| compound | symmetry | system | method | remark | result | measured |
|---|---|---|---|---|---|---|
| Sn$_2$MgO$_3$ | Pmn2$_1$ | +2% equibiaxial strain in (001) | MVS | - | onset of the high-absorption region (α ≥ 10/μm) 2.081 eV; R at 589 nm 23.24 %; absorption index k at 589 nm 0.474; n at 193 nm 1.656; absorption index k at 193 nm 0.900 | - |
| SO$_3$ (sulfur trioxide) | P2$_1$/c | [001]–[010] shear strain: +2.25% | HSE06+D3(BJ) | - | onset of the high-absorption region (α ≥ 10/μm) 8.481 eV; R at 589 nm 5.785 %; n at 589 nm 1.633; absorption index k at 589 nm 0.000; n at 193 nm 1.801; absorption index k at 193 nm 0.000 | - |
| FeSi-type RuGe | - | -0.75% uniaxial strain parallel to [001] | HSE | doubtful | onset of the high-absorption region (α ≥ 10/μm) 0.646 eV; R at 589 nm 49.98 %; n at 589 nm 4.797; absorption index k at 589 nm 2.181; n at 193 nm 2.720; absorption index k at 193 nm 2.683 | - |
| Ca$_3$PSb | Pmmn | - | TASK | - | onset of the high-absorption region (α ≥ 10/μm) 2.597 eV; R at 589 nm 24.65 %; n at 589 nm 2.971; absorption index k at 589 nm 0.051; n at 193 nm 1.792; absorption index k at 193 nm 1.846 | - |
| Ca$_4$TeSF$_4$ | Cmmm | +1.2% uniaxial strain parallel to [010] | B3PW91 | - | onset of the high-absorption region (α ≥ 10/μm) 4.402 eV; R at 589 nm 11.79 %; n at 589 nm 2.046; absorption index k at 589 nm 0.000; n at 193 nm 2.821; absorption index k at 193 nm 1.449 | - |
| beta-tin monosulfide | - | -1.6% uniaxial strain parallel to [010] | LDA | - | onset of the high-absorption region (α ≥ 10/μm) 1.205 eV; R at 589 nm 57.21 %; n at 589 nm 5.285; absorption index k at 589 nm 3.147; n at 193 nm 1.035; absorption index k at 193 nm 2.056 | unstrained SnS (orthorhombic): refractive index 3.6 (single crystal, infrared, extrapolated to zero wavelength, excluding lattice and free-carrier parts, infrared reflection) |
| LiAgAl$_2$Sn$_2$Se$_8$ | Imm2 | - | GW (G₀W₀@PBEsol) | - | onset of the high-absorption region (α ≥ 10/μm) 2.684 eV; R at 589 nm 24.64 %; n at 589 nm 2.927; absorption index k at 589 nm 0.342; n at 193 nm 2.083; absorption index k at 193 nm 2.318 | - |
| PtC$_2$O$_4$ | P2$_1$/c | - | GGA-PBEsol | - | onset of the high-absorption region (α ≥ 10/μm) 1.582 eV; R at 589 nm 17.36 %; n at 589 nm 1.714; absorption index k at 589 nm 0.965; n at 193 nm 1.589; absorption index k at 193 nm 0.644 | - |
| wolframite-type magnesium molybdate | - | - | GGA-PBEsol | - | onset of the high-absorption region (α ≥ 10/μm) 2.974 eV; R at 589 nm 21.43 %; n at 589 nm 2.724; absorption index k at 589 nm 0.000; n at 193 nm 1.954; absorption index k at 193 nm 0.656 | MgMoO4 (C2/m): refractive index 1.82 (powder, at 589 nm, least principal value, grain immersion in white light) |
| Al$_3$B$_3$N$_3$SbP$_2$ | P31m | -0.75% equibiaxial strain in (0001) | GGA-PBEsol | - | onset of the high-absorption region (α ≥ 10/μm) 2.453 eV; R at 589 nm 29.72 %; n at 589 nm 3.392; absorption index k at 589 nm 0.129; n at 193 nm 2.683; absorption index k at 193 nm 1.936 | - |
| LiCu3ZrTe4 | P-43m | - | r²SCAN | - | onset of the high-absorption region (α ≥ 10/μm) 2.205 eV; R at 589 nm 34.61 %; n at 589 nm 3.840; absorption index k at 589 nm 0.251; n at 193 nm 2.070; absorption index k at 193 nm 1.525 | - |
| CdSnZn$_2$Te$_4$ | I$\bar{4}$ | - | PBE0 | - | onset of the high-absorption region (α ≥ 10/μm) 2.450 eV; R at 589 nm 31.51 %; n at 589 nm 3.559; absorption index k at 589 nm 0.000; n at 193 nm 1.566; absorption index k at 193 nm 2.382 | - |
| InAl$_5$P$_2$As$_4$ | P3m1 | - | DD-PBE0 | - | onset of the high-absorption region (α ≥ 10/μm) 3.112 eV; R at 589 nm 27.74 %; n at 589 nm 3.225; absorption index k at 589 nm 0.045; n at 193 nm 1.667; absorption index k at 193 nm 2.879 | - |
| wurtz-stannite Ag$_2$HgGeS$_4$ | - | - | HSE12s | - | onset of the high-absorption region (α ≥ 10/μm) 2.906 eV; R at 589 nm 22.93 %; n at 589 nm 2.815; absorption index k at 589 nm 0.236; n at 193 nm 2.369; absorption index k at 193 nm 1.391 | - |
| CS2 | Cmce | -2.4% biaxial strain in the (001) plane, other dimensions held | r2SCAN+D3(BJ) | - | onset of the high-absorption region (α ≥ 10/μm) 3.314 eV; R at 589 nm 18.02 %; n at 589 nm 2.475; absorption index k at 589 nm 0.000; n at 193 nm 1.234; absorption index k at 193 nm 0.070 | - |
| NaAu3ZrSe2S2 | Cmm2 | - | TASK | - | onset of the high-absorption region (α ≥ 10/μm) 2.447 eV; R at 589 nm 24.05 %; n at 589 nm 2.911; absorption index k at 589 nm 0.191; n at 193 nm 2.019; absorption index k at 193 nm 1.071 | - |
| RuAl$_2$ | I4/mmm | - | TASK | doubtful: so small a gap may close between the k-points | onset of the high-absorption region (α ≥ 10/μm) 1.667 eV; R at 589 nm 40.31 %; n at 589 nm 4.367; absorption index k at 589 nm 0.678; n at 193 nm 2.193; absorption index k at 193 nm 2.466 | - |
| Al$_3$BNP$_3$ | Cm | +2% equibiaxial strain in (010) | r²SCAN | - | onset of the high-absorption region (α ≥ 10/μm) 2.767 eV; R at 589 nm 28.15 %; n at 589 nm 3.253; n at 193 nm 2.123; absorption index k at 193 nm 2.642 | - |
| Y2ScGaO6 | R-3 | - | B1WC | - | onset of the high-absorption region (α ≥ 10/μm) 6.504 eV; R at 589 nm 11.35 %; n at 589 nm 2.016; absorption index k at 589 nm 0.000; n at 193 nm 2.826; absorption index k at 193 nm 0.081 | - |
| Ag$_3$PO$_4$ (silver phosphate) | P$\bar{4}$3n | -0.8% uniaxial strain parallel to [001] | r²SCAN | - | onset of the high-absorption region (α ≥ 10/μm) 4.146 eV; R at 589 nm 12.54 %; n at 589 nm 2.095; absorption index k at 589 nm 0.056; n at 193 nm 2.008; absorption index k at 193 nm 0.942 | unstrained Ag3PO4 (cubic H2_1, P-43n): refractive index 1.975 (at 589 nm) |
| Y$_5$Ga$_3$N$_8$ | C222 | keeping the Sc$_5$Ga$_3$N$_8$ lattice | HSE | - | onset of the high-absorption region (α ≥ 10/μm) 3.022 eV; R at 589 nm 25.07 %; n at 589 nm 2.999; absorption index k at 589 nm 0.127; n at 193 nm 2.607; absorption index k at 193 nm 1.241 | - |
| BaLi4Sb2 | R-3m | +4.5% shear strain between [0001] and [11-20] | r²SCAN | - | onset of the high-absorption region (α ≥ 10/μm) 1.886 eV; R at 589 nm 36.62 %; n at 589 nm 3.754; absorption index k at 589 nm 1.045; n at 193 nm 0.953; absorption index k at 193 nm 1.893 | - |
| CaSnO3 | R-3 | +2.25% shear strain between [1-100] and [11-20] | r²SCAN | - | onset of the high-absorption region (α ≥ 10/μm) 4.710 eV; R at 589 nm 9.984 %; n at 589 nm 1.924; absorption index k at 589 nm 0.000; n at 193 nm 2.083; absorption index k at 193 nm 0.435 | - |
| thortveitite-type magnesium pyrophosphate | - | - | mBJ | - | onset of the high-absorption region (α ≥ 10/μm) 10.06 eV; R at 589 nm 4.103 %; n at 589 nm 1.508; absorption index k at 589 nm 0.000; n at 193 nm 1.592; absorption index k at 193 nm 0.000 | Mg2P2O7 (monoclinic, P21/c): refractive index 1.604 (at 589 nm, anisotropic crystal) |
| Pb2Sn2STe3 | P4mm | - | v2-sregTM | - | onset of the high-absorption region (α ≥ 10/μm) 1.102 eV; R at 589 nm 60.46 %; n at 589 nm 5.188; n at 193 nm 1.119; absorption index k at 193 nm 1.781 | - |
| SnGaF$_5$ | C2/c | - | SOGGA | - | onset of the high-absorption region (α ≥ 10/μm) 3.910 eV; R at 589 nm 8.425 %; n at 589 nm 1.818; absorption index k at 589 nm 0.000; n at 193 nm 1.764; absorption index k at 193 nm 0.905 | - |
| Mg$_2$Cd$_2$SeTe$_3$ | Amm2 | - | r2SCANh | - | onset of the high-absorption region (α ≥ 10/μm) 3.432 eV; R at 589 nm 19.49 %; n at 589 nm 2.581; absorption index k at 589 nm 0.001; n at 193 nm 2.093; absorption index k at 193 nm 1.816 | - |
| ZnHgV2O7 | C2 | C2 order with 100% unlike pairs | r²SCAN | - | onset of the high-absorption region (α ≥ 10/μm) 3.075 eV; R at 589 nm 18.42 %; n at 589 nm 2.503; absorption index k at 589 nm 0.000; n at 193 nm 1.800; absorption index k at 193 nm 1.517 | - |
| Ga$_2$SiSe | I$\bar{4}$2d | [100]–[001] shear strain: +1.5% | SCAN0 | - | onset of the high-absorption region (α ≥ 10/μm) 3.106 eV; R at 589 nm 28.44 %; n at 589 nm 3.285; absorption index k at 589 nm 0.000; n at 193 nm 2.262; absorption index k at 193 nm 2.880 | - |
| ZnTe (zinc telluride) | P4$_2$/mnm | [110]–[001] shear strain: +3% | r²SCAN | - | onset of the high-absorption region (α ≥ 10/μm) 2.923 eV; R at 589 nm 27.54 %; n at 589 nm 3.204; absorption index k at 589 nm 0.121; n at 193 nm 1.619; absorption index k at 193 nm 2.469 | unstrained ZnTe (cubic, F-43m): refractive index 2.99 (at 633 nm) |
| AgH2OCl | Pmma | - | DD-r2SCANH | - | onset of the high-absorption region (α ≥ 10/μm) 6.432 eV; R at 589 nm 6.723 %; n at 589 nm 1.700; absorption index k at 589 nm 0.000; n at 193 nm 2.103; absorption index k at 193 nm 0.149 | - |
| Na$_2$SnSeTe | P2$_1$/m | - | GGA-PBEsol | doubtful | onset of the high-absorption region (α ≥ 10/μm) 1.378 eV; R at 589 nm 26.67 % | - |